According to PBE+D3(BJ), rhombohedral Zr<sub>2</sub>S<sub>3</sub>Se (R3m, no. 160) has a ρ<sub>calc</sub> of 4.441 g/cm³, a mean nearest-neighbour distance of 2.596 Å, a cell parameter a of 3.567 Å, a c of 36.42 Å and a mean bond length between the Zr site and its 6 nearest neighbours of 2.609 Å.

According to PBEsol, an ultrathin sheet of WS<sub>2</sub> (tungsten disulfide) (+4% biaxial strain in its plane) has an IP of 5.56 eV.

At the PET-OMat-S (machine-learned potential) level, trigonal Ti<sub>3</sub>Ta<sub>2</sub>Cu<sub>5</sub> (P3m1, no. 156) shows a formation energy from the elements of 0.14 eV atom⁻¹.

At the PBEsol level, orthorhombic SrRuO<sub>3</sub> (SRO) (Cmcm, no. 63) shows a longest O–neighbour distance in the first coordination sphere of 2.031 Å.

At the PBE+D4 level, orthorhombic In<sub>6</sub>P<sub>2</sub>AsSb<sub>3</sub> (Pmm2, no. 25) shows a formation energy from the elements of -0.09 eV atom⁻¹.

At the r2SCAN level, tetragonal WMoS<sub>6</sub> (P4mm, no. 99) shows a DOS within ~0.2 eV of E<sub>F</sub> of 0.226 states/eV per atom.

At the PBE level, monoclinic SnGeSiS<sub>6</sub> (Cc, no. 9) shows a hole conductivity effective mass (directional harmonic mean) of 1.357 m_e.

At the LDA level, orthorhombic Ta<sub>4</sub>Si<sub>3</sub>Ge (Cmmm, no. 65) shows a DOS within ~0.2 eV of E<sub>F</sub> of 0.423 states/eV per atom.

At the PBE level, rhombohedral Zn<sub>4</sub>SeTe<sub>3</sub> (R3m, no. 160) shows a volume of 28.0 Å³/atom.

According to LAK, θ-alumina (C2/m, no. 12) (remark: doubtful: it includes the strain energy of another functional's geometry) has a formation energy from the elements of -3.33 eV atom⁻¹. When Al2O3 (phase not stated) is measured, the formation enthalpy is -1676 kJ/mol (298.15 K).

According to r2SCAN, orthorhombic TiTaNbN<sub>3</sub> (Imm2, no. 44) has a cell parameter a of 3.060 Å, a b-axis length of 4.344 Å, a c of 9.339 Å, a ρ<sub>calc</sub> of 9.730 g/cm³, a mean nearest-neighbour distance of 2.138 Å and a shortest Ta nearest-neighbour distance of 2.166 Å.

According to rVV10, h-BN (P63/mmc) (-2.4% uniaxial strain along [1-100]) has a volume of 9.0 Å³/atom. In the lab, unstrained BN (P63/mmc) shows a volume of 9.04 Å³/atom (diffraction).

At the r2SCAN level, tetragonal GeBi<sub>2</sub>S<sub>2</sub>Te<sub>2</sub> (I-4m2, no. 119) shows a volume of 29.9 Å³/atom.

According to PBE, cubic FeAl (iron monoaluminide) (Pm-3m, no. 221) (+2% uniaxial strain along [001]) has a volume of 12.0 Å³/atom. In the lab, unstrained FeAl (Pm-3m) shows a volume of 12.32 Å³/atom (diffraction).

According to PBE, tetragonal Nd<sub>3</sub>V<sub>4</sub>Cd<sub>3</sub> (I-4, no. 82) has a volume of 23.2 Å³/atom.

At the PBE level, trigonal CoFe (P3m1, no. 156) shows a formation energy from the elements of 0.06 eV atom⁻¹.

At the r2SCAN level, rhombohedral LiBiF<sub>6</sub> (lithium hexafluorobismuthate) (R-3, no. 148) (remark: doubtful) shows a hole conductivity effective mass (directional harmonic mean) of 6.717 m_e.

At the r²SCAN+D3(BJ) level, monoclinic Ga<sub>4</sub>Se<sub>3</sub>S (Pm, no. 6) shows a theoretical bandgap of 1.40 eV.

At the PBE level, an ultrathin sheet of HfTiS<sub>6</sub> (+2% biaxial strain in its plane) (remark: doubtful) shows a CBM depth below vacuum of 5.17 eV.

At the r2SCAN level, orthorhombic HfCoCuAl (Pmm2, no. 25) shows a ρ<sub>calc</sub> of 9.532 g/cm³, a mean nearest-neighbour distance of 2.463 Å, a cell parameter a of 2.825 Å, a b-axis length of 3.746 Å, a c of 5.399 Å and a mean bond length between the Hf site and its 12 nearest neighbours of 2.790 Å.

At the LDA level, hexagonal Li<sub>2</sub>AuAgSn<sub>2</sub> (P-6m2, no. 187) (+2% biaxial strain in the (0001) plane, other dimensions held) shows a mean nearest-neighbour distance of 2.803 Å, a shortest Sn nearest-neighbour distance of 2.728 Å and a longest Sn–neighbour distance in the first coordination sphere of 3.111 Å.

At the PBEsol level, orthorhombic Y<sub>2</sub>FeCo<sub>3</sub>B<sub>4</sub> (C222, no. 21) (+3.6% uniaxial strain along [001]) shows a volume of 11.8 Å³/atom.

At the HSEsol level, orthorhombic HfZrMo<sub>2</sub>O<sub>8</sub> (C222, no. 21) shows a theoretical bandgap of 0.00 eV.

At the MS2 level, tetragonal PbZrO<sub>3</sub> (lead zirconate) (I4/m, no. 87) (remark: doubtful: it includes the strain energy of another functional's geometry) shows a formation energy from the elements of -2.58 eV atom⁻¹.

At the GFN1-xTB (tight binding) level, wurtzite SiGe (started as wurtzite) shows a bulk elastic modulus of 76 GPa.

According to r2SCAN, InAs (indium arsenide) (+1% uniaxial strain along [111]) (remark: without LO-TO splitting) has a highest Γ-point phonon frequency of 209 cm^-1. Measurements on unstrained InAs (F-43m) find a highest zone-centre phonon of 217 cm⁻¹ (at room temperature, by Raman scattering).

According to BLYP, trigonal Lu<sub>2</sub>Ge<sub>2</sub>O<sub>5</sub> (P-3m1, no. 164) has an electron effective mass m* of 0.43 m_e.

At the PBEsol level, Pb2SnTiO6 (P4mm) shows a ρ<sub>calc</sub> of 8.534 g/cm³, a mean nearest-neighbour distance of 2.049 Å, a cell parameter a of 5.619 Å, a c of 4.172 Å and a mean bond length between the Sn site and its 6 nearest neighbours of 2.066 Å.

According to LDA, monoclinic HgZn<sub>3</sub>S<sub>2</sub>Se<sub>2</sub> (Cm, no. 8) has a hole conductivity effective mass (directional harmonic mean) of 0.154 m_e.

According to PET-MAD-S 1.6 (machine-learned potential), ReGe2 (I4/mmm) has a G<sub>VRH</sub> of 48.32 GPa, a polycrystalline Young's modulus (Hill) of 130.2 GPa, an E − E(C2/m) of 259.0 meV/atom, a ν<sub>H</sub> of 0.347, a v<sub>L</sub> (polycrystal) of 4.087 km/s and a polycrystalline transverse sound velocity of 1.976 km/s.

According to r2SCAN, TiN (titanium nitride) has a volume of 9.5 Å³/atom. Experiment gives it a volume of 9.51 Å³/atom (diffraction).

At the GFN1-xTB (tight binding) level, monoclinic Ga<sub>7</sub>AlP<sub>6</sub>Sb<sub>2</sub> (Pm, no. 6) shows a volume of 23.6 Å³/atom.